DFT results

rhombohedral Rb2InBiI6 (R-3), biaxially strained by -2.4% in the (11-20) plane
functional: HSE06
theoretical bandgap: 1.03 eV

orthorhombic LiGaSi2O6 (C222)
functional: sX-LDA
theoretical bandgap: 6.03 eV

orthorhombic Y2GaN3 (Immm)
functional: HSE06
theoretical bandgap: 2.07 eV

SnHfS2Se2 (P3m1)
functional: HSE06
theoretical bandgap: 1.25 eV

cubic InBr (Fm-3m)
functional: AM05
theoretical bandgap: 1.26 eV
measured: InBr (Cmcm): band gap 2.13 eV (an indirect exciton gap, at 2 K, by wavelength-modulated absorption, on a single crystal)

monoclinic Sc2InN3 (C2/c)
functional: LDA
theoretical bandgap: 1.27 eV

trigonal RbYS2 (P-3m1), with the lattice vectors of RbScS2
functional: HSE06
theoretical bandgap: 3.02 eV
measured: RbYS2 (R-3m): optical gap 4.04 eV (at room temperature, from photoluminescence excitation spectra, on an Eu-doped single crystal)

rhombohedral ordered AlP0.75As0.25 (R3m), under 4 GPa
functional: HSE06
theoretical bandgap: 1.92 eV

rhombohedral ordered Mg0.4Cd0.6Te (R3m), -3% biaxial strain in (10-10), no Poisson relaxation
functional: HSE06
theoretical bandgap: 2.12 eV
measured: Mg0.4Cd0.6Te (alloy, F-43m): band gap 2.35 eV (film, 5 K)

trigonal TiPtS3Se (P3m1), biaxially strained by +1.6% in the (0001) plane
functional: MS0
theoretical bandgap: 0.15 eV

rhombohedral Zn2HfSnO6 (R3)
functional: HSE06
theoretical bandgap: 4.26 eV

trigonal Ac2O3 (P-3m1), under 12 GPa
functional: r2SCAN
theoretical bandgap: 4.23 eV

tetragonal YV2Al4 (I4/mmm), with the lattice vectors of YNb2Al4
functional: TPSS
theoretical bandgap: 0.00 eV

trigonal Ge2SnS2Se4 (P3m1)
functional: HSE06+D3(BJ)
theoretical bandgap: 0.56 eV

monoclinic PtTeBr2 (P21/m), with the lattice vectors of PtTeCl2
functional: r²SCAN+rVV10+SOC
theoretical bandgap: 1.11 eV

tetragonal SiSe2 (I-42d), under 3 GPa
functional: r2SCAN
theoretical bandgap: 2.47 eV
measured: SiSe2 (phase not stated) at ambient pressure: band gap 2.4 eV

Cs2HgSe2 (I4/mmm)
functional: HSE06
theoretical bandgap: 2.72 eV
measured: Cs2HgSe2 (Pbam): band gap 2.9 eV (powder, diffuse reflectance)

tetragonal In2GaAsSb2 (I-4m2)
functional: PBE0
theoretical bandgap: 0.71 eV

C2F4S2 (P21/c)
functional: LDA
theoretical bandgap: 2.97 eV

trigonal Al6PAs2Sb3 (P3m1)
functional: PBEsol
theoretical bandgap: 0.41 eV

trigonal CsSnSbBr6 (P312)
functional: MS2
theoretical bandgap: 2.68 eV

Sc4SbAs3 (Pm-3m)
functional: PBEsol
theoretical bandgap: 0.00 eV

triclinic ordered BaSrTiTe1.5Se2.5 (P1)
functional: evGW0@r²SCAN
theoretical bandgap: 3.19 eV

monoclinic ZrPtS4 (C2/m)
functional: r2SCAN
theoretical bandgap: 0.73 eV